Formula & Space group & System & Functional & Remark & Calculated band gap [eV] & measured \\
\hline
orthorhombic AgCNS & - & biaxially strained by +3% in the (001) plane, cell otherwise fixed & PBEsol+D3 & - & 2.40 & AgCNS (C2/c): band gap 3.4 eV (powder, nanostructure, diffuse reflectance) \\
Ca$_{3}$Ag$_{3}$BiP$_{2}$ & #174 & - & PBEsol & - & 0.00 & - \\
CrMo$_{2}$Mn$_{6}$Si$_{3}$ & #12 & - & HISS & - & 0.00 & - \\
ordered CdSiP$_{0.5}$As$_{1.5}$ & #5 & ordered P1 structure with 67% unlike-atom pairs & r2SCAN & - & 1.38 & - \\
Co$_{4}$NiPt$_{4}$Cu & #8 & 3 GPa & HSE06 & - & 0.00 & - \\
Cd$_{6}$Co & #148 & - & PBEsol & - & 0.00 & - \\
La$_{2}$NiSi$_{3}$ & #189 & - & PBEsol & - & 0.00 & - \\
ordered IrSnSe$_{0.5}$S$_{0.5}$ & #7 & - & HSE06 & - & 1.07 & - \\
TiCoRhSi & #65 & 2.5 GPa & r2SCAN & - & 0.00 & - \\
MgCdGe & #216 & +2.25% uniaxial deformation along [111] & HISS & doubtful: so small a gap may close between the k-points & 0.10 & - \\
MnBiNO & #129 & 12 GPa & PBEsol+DMFT & - & 0.00 & - \\
CsHgGaF$_{6}$ & #149 & [11$\bar{2}$0]–[1$\bar{1}$00] shear strain: +3% & SCAN0 & - & 6.22 & - \\